{"formula": "CdGaSbTe", "sg": "R3m, no. 160", "case": "+0.75% (0001) biaxial strain", "xc": "optB88-vdW", "volume [Å³/atom]": 34}
{"formula": "BaMg2As2O8", "sg": "R-3, no. 148", "case": "P = 6 GPa", "xc": "PBEsol", "volume [Å³/atom]": 12}
{"formula": "Cs2KRuH6", "sg": "Fm-3m, no. 225", "xc": "PBEsol", "volume [Å³/atom]": 17}
{"formula": "Zn2SnSe4", "sg": "I-4, no. 82", "xc": "MACE-MPA-0 (machine-learned potential)", "volume [Å³/atom]": 27}
{"formula": "Y3GeC", "sg": "Pm-3m, no. 221", "xc": "PET-OMat-S (machine-learned potential)", "volume [Å³/atom]": 22}
{"formula": "NaNbO3", "sg": "P4mm, no. 99", "observed": "NaNbO3 (Pbcm): volume 11.88 Å³/atom (diffraction)", "xc": "vdW-DF3-opt2", "volume [Å³/atom]": 13}
{"formula": "V2O5", "sg": "P-1, no. 2", "case": "P = 12 GPa", "observed": "V2O5 (Pmmn) at ambient pressure: volume 12.80 Å³/atom (292 K, diffraction)", "xc": "r2SCAN", "volume [Å³/atom]": 11}
{"formula": "AgGaSe2", "sg": "R-3m, no. 166", "observed": "AgGaSe2 (I-42d): volume 24.26 Å³/atom (diffraction)", "xc": "HSE06", "volume [Å³/atom]": 24}
{"formula": "TiTaPd2Si2", "sg": "Amm2, no. 38", "xc": "r2SCAN", "volume [Å³/atom]": 15}
{"formula": "InAuSb2", "sg": "P-4m2", "xc": "HSE06", "volume [Å³/atom]": 32}
{"formula": "Ca3AgSn2", "sg": "P4/mmm, no. 123", "xc": "SevenNet-l3i5 (machine-learned potential)", "volume [Å³/atom]": 28}
{"formula": "Mg2NiCu", "sg": "Fm-3m, no. 225", "xc": "LDA", "volume [Å³/atom]": 14}
{"formula": "Na2HgSnSSe3", "sg": "Cm, no. 8", "xc": "PBEsol", "volume [Å³/atom]": 29}
{"formula": "Tl4AsBi3", "sg": "P-43m", "xc": "OFR2", "volume [Å³/atom]": 37}
{"formula": "NiAs-type PtSn", "sg": "P63/mmc", "observed": "volume 19.81 Å³/atom (diffraction)", "xc": "rVV10", "volume [Å³/atom]": 22}
{"formula": "SnGe2STe2", "sg": "P3m1", "xc": "PET-OMAD-S (machine-learned potential)", "volume [Å³/atom]": 25}